First-principles data

Q: What does PET-OMat-S (machine-learned potential) give for a nanosheet of MoSe2 (remark: without LO-TO splitting)?
A: The top optical phonon is 345 cm-1.

Task: estimate the DFT-PBEsol result for ordered Cd0.5Zn0.5S [No. 186] (under biaxial strain of -1% in the (10-10) plane).
Answer: hole mass (harmonic mean over directions) 0.386 m_e, energy relative to the unstrained cell 1.689 meV/atom and mean in-plane stress, positive in tension -1.078 GPa

Q: What does PET-OMat-S+D3(BJ) (machine-learned potential) give for YScAlN3 [No. 44]?
A: The lowest optical phonon at the zone centre (negative if imaginary) is -216.4 cm⁻¹.

Q: What does DFT-PBE give for K2ReF4Cl2 [No. 123]?
A: The net moment is 0.39 μB/atom.

Q: What does PET-OMat-S (machine-learned potential) give for Os2B3C [Pmn21]?
A: The energy of formation is 0.19 eV/atom.

Q: What does PBE+D3 give for CsLiZnF4 [No. 123] (under 6 GPa pressure)?
A: The volume is 14.7 Å³/atom.

Task: estimate the DFT-PBEsol result for Fe3Ni2 [No. 12].
Answer: lattice constant a 11.48 Å, lattice constant b 3.972 Å, lattice constant c 2.422 Å, density 8.680 g/cm³, mean distance to the nearest neighbour 2.399 Å and β of the conventional cell 99.31 °

Q: What does GW (G0W0@PBE) give for Mo4S6SeTe [Pm]?
A: The computed smallest direct gap is 1.557 eV.

Task: estimate the PBE0@PBE result for a sheet of InBr3.
Answer: computed smallest direct gap 4.998 eV

Task: estimate the DFT (LDA) result for NaAg2NbS4 [No. 121].
Answer: energy of formation -0.70 eV/atom

Q: What does rSCAN give for TiN [Fm-3m] (on the lattice of HfN)?
A: The density of states within about 0.2 eV of the Fermi level is 0.543 states/eV per atom, the mean Fermi velocity is 5.838 10⁵ m/s, the shear modulus (Hill average) is 107.0 GPa, the Young's modulus (Hill average) is 244.7 GPa, the elastic constant C11 is 208.0 GPa and the elastic constant C12 is 67.57 GPa.
Measurements on unstrained TiN (Fm-3m) find a Young's modulus of 450 GPa (298 K). Measurements on unstrained TiN (cubic, Fm-3m) find a shear modulus of 192 GPa, a C11 of 625 GPa and a C12 of 165 GPa.

Q: What does DFT (LDA) give for P2O2Te [I4/mmm]?
A: The density of states within about 0.2 eV of the Fermi level is 0.228 states/eV per atom.

Q: What does RPBE+D3 give for Li3PS4 [No. 121]?
A: The computed band gap is 2.91 eV.

Q: What does DFT-PBEsol give for ordered Ge0.75Si0.25 [No. 115] (shear strain of +4.5% between the [100] and [001] directions) (remark: without LO-TO splitting)?
A: The top optical phonon is 401 cm-1.

Q: What does MACE-MPA-0 (machine-learned potential) give for InGa2Al3N6 [No. 8] (+3% axial strain along [100] at fixed cross-section)?
A: The energy relative to the unstrained cell is 10.49 meV/atom and the uniaxial stress, positive in tension is 9.318 GPa.

Q: What does DFT-PBEsol give for SnGeSSe [No. 156]?
A: The elastic constant C44 is 18.55 GPa, the Poisson's ratio (Hill average) is 0.279, the longitudinal speed of sound in a polycrystal is 3.051 km/s, the transverse speed of sound in a polycrystal is 1.688 km/s and the elastic Debye temperature is 194.7 K.

Task: estimate the rev-vdW-DF2 result for AlSb2AsTe5 [No. 156].
Answer: density 6.141 g/cm³, mean distance to the nearest neighbour 2.970 Å, lattice constant a 4.248 Å, lattice constant c 17.01 Å and mean distance from the As site to its 6 nearest neighbours 2.972 Å

Q: What does DFT-PBEsol give for Pd2Cu2InSnBi2 [No. 156]?
A: The volume is 20.2 Å³/atom.

Task: estimate the DFT-PBE result for Ag3CuNi2Sn2 [No. 115] (+1.6% axial strain along [100] at fixed cross-section).
Answer: mean distance to the nearest neighbour 2.745 Å, shortest distance from Sn to its first shell of neighbours 2.713 Å and longest distance from Sn to its first shell of neighbours 3.292 Å

Task: estimate the DFT-PBEsol result for B2 CuTi [No. 221].
Answer: volume 14.0 Å³/atom
As measured, CuTi (P4/mmm) has a volume of 14.08 Å³/atom (diffraction).

Task: estimate the SevenNet-0 (machine-learned potential) result for YMnSi [No. 129].
Answer: volume 18.4 Å³/atom

Task: estimate the PET-OMat-S+D3(BJ) (machine-learned potential) result for Sb2S3 [No. 12].
Answer: volume 24.1 Å³/atom
Measurements on Sb2S3 (Pnma) find a volume of 24.16 Å³/atom (diffraction).

Q: What does rigid-ion Morse (force field) give for 3R-CuAlO2 (under biaxial strain of +0.8% in the (0001) plane)?
A: The volume is 10.0 Å³/atom.
Experiment gives unstrained CuAlO2 (R-3m) a volume of 10.04 Å³/atom (diffraction).

Q: What does PET-MAD-S 1.6 (machine-learned potential) give for AlB2-type ZrB2 (under biaxial strain of -1.2% in the (0001) plane)?
A: The energy relative to the unstrained cell is 3.341 meV/atom and the mean in-plane stress, positive in tension is -4.465 GPa.

Q: What does MACE-MPA-0 (machine-learned potential) give for Sn2Pb4Se3Te3 [No. 8]?
A: The bulk modulus is 29 GPa.

Task: estimate the SCAN result for In4Ga2P3As3 [No. 8].
Answer: mean electron mass 0.05 m_e

Q: What does PET-OMAD-S (machine-learned potential) give for TiMo3CN3 [No. 156]?
A: The bulk modulus is 318 GPa.

Q: What does SevenNet-l3i5 (machine-learned potential) give for HfTi2C3 [C2/m]?
A: The lowest optical phonon at the zone centre (negative if imaginary) is 134.9 cm⁻¹.

Q: What does hybrid DFT (HSE06) give for ordered In0.25Ga0.75P [No. 160]?
A: The computed smallest direct gap is 1.972 eV.

Q: What does CHGNet 0.3.0+D3(BJ) (machine-learned potential) give for GeSiO4 [P63] (-3% biaxial strain in the (0001) plane)?
A: The volume is 15.6 Å³/atom.

Task: estimate the DFT (r2SCAN) result for Cs2SnBrClI4 [No. 107] (under biaxial strain of -1.5% in the (001) plane).
Answer: mean electron mass 0.32 m_e

Task: estimate the DFT-PBE result for TiMn2B6 [No. 166].
Answer: density of states within about 0.2 eV of the Fermi level 0.428 states/eV per atom, spin polarisation near the Fermi level 3.17 % and largest spin moment on one atom 2.053 μB